We ran r2SCAN on rock-salt ScN (space group Fm-3m) (+2.25% biaxial strain in the (001) plane, other dimensions held) and found that its calculated smallest direct gap is 1.338 eV. Experimentally, unstrained ScN (rock-salt, Fm-3m) has a smallest direct gap of 2.1 eV.
When tetragonal Ga2AlN3 (space group I-4m2) (on the lattice of In2AlN3) is calculated with optB86b-vdW, the calculated band gap is 0.95 eV. Measurements on Ga2AlN3 (alloy, P63mc) find a band gap of 4.09 eV (film, photoluminescence peak).
When C15 LaRh2 (space group Fd-3m) is calculated with r2SCAN, the shear modulus (Hill average) is 48.51 GPa, the Young's modulus (Hill average) is 131.0 GPa, the elastic constant C11 is 188.0 GPa, the elastic constant C12 is 125.2 GPa, the elastic constant C44 is 64.95 GPa and the Poisson's ratio (Hill average) is 0.351.
We ran PET-OMAD-S (machine-learned potential) on tetragonal Lu2VPO8 (space group I-4m2) and found that its shear modulus (Hill average) is 50.67 GPa, its Young's modulus (Hill average) is 134.8 GPa, its highest zone-centre vibration of the computed cell is 996.1 cm⁻¹, its energy of mixing from LuPO4 and LuVO4 in the I41/amd structure is 0.783 meV/atom, its Poisson's ratio (Hill average) is 0.330 and its longitudinal speed of sound in a polycrystal is 5.614 km/s.
We ran PBEsol on NaCl-type yttrium antimonide and found that its lattice constant a is 6.118 Å, its density is 6.109 g/cm³, its mean distance to the nearest neighbour is 3.059 Å and its mean distance from Y to its 6 nearest neighbours is 3.059 Å. As measured, it has a = 6.165 Å (single crystal, 293 K, single-crystal X-ray diffraction) and a density of 5.97 g/cm³ (cubic).
We ran PBEsol on rhombohedral NaNCO (space group R3m) (at 8 GPa) and found that its elastic constant C11 is 70.34 GPa, its elastic constant C12 is 48.01 GPa, its elastic constant C13 is 61.72 GPa, its elastic constant C33 is 188.4 GPa and its elastic constant C44 is -31.43 GPa.
We ran LDA on 4H-silver (-4.5% biaxial strain in the (0001) plane) and found that its volume is 15.4 Å³/atom. Experimentally, unstrained Ag (P63/mmc) has a volume of 18.04 Å³/atom (diffraction).
When trigonal BaAlGeH (space group P3m1) (-1% biaxial strain in the (0001) plane) is calculated with PBEsol (remark: doubtful), the hole mass (harmonic mean over directions) is 0.488 m_e.
When TaWC (space group P3m1) is calculated with vdW-DF-cx, the density of states within about 0.2 eV of the Fermi level is 0.332 states/eV per atom and the mean Fermi velocity is 6.712 10⁵ m/s.
We ran PBEsol on cubic Na2O (sodium oxide) (space group Fm-3m) (at 10 GPa) (remark: doubtful) and found that its hole mass (harmonic mean over directions) is 5.473 m_e.
When rhombohedral AlTiC2 (space group R-3m) is calculated with r2SCAN, the formation energy is -0.24 eV/atom.
We ran LDA on cubic Cr3Ga (space group Pm-3n) and found that its formation energy is -0.09 eV/atom. Experiment gives it a formation enthalpy of -47.1 kJ/mol (give or take 0.019, by high-temperature direct synthesis calorimetry).
We ran PBEsol on hexagonal diamond Si (space group P63/mmc) (+0.8% uniaxial strain along [11-20]) and found that its energy relative to the unstrained cell is 0.631 meV/atom and its uniaxial stress, positive in tension is 1.310 GPa.
When hexagonal HfC2 (space group P6/mmm) is calculated with PW91, the formation energy is 0.76 eV/atom.
When rhombohedral Y2C (diyttrium carbide) (space group R-3m) (at 3 GPa) is calculated with PBEsol, the change in volume is -4.384 %.
We ran r2SCAN on fluorite-type lanthanum dihydride (-1.5% biaxial strain in the (001) plane, other dimensions held) and found that its resistivity from phonons at 300 K (in the basal plane) is 19.79 μΩ cm, its resistivity from phonons at 300 K (along c) is 20.78 μΩ cm, its electron-phonon coupling constant λ is 0.252 and its electrons' mean free path at 300 K is 8.553 nm. As measured, unstrained LaH2 (Fm-3m) has a resistivity of 30 μΩ cm (295 K).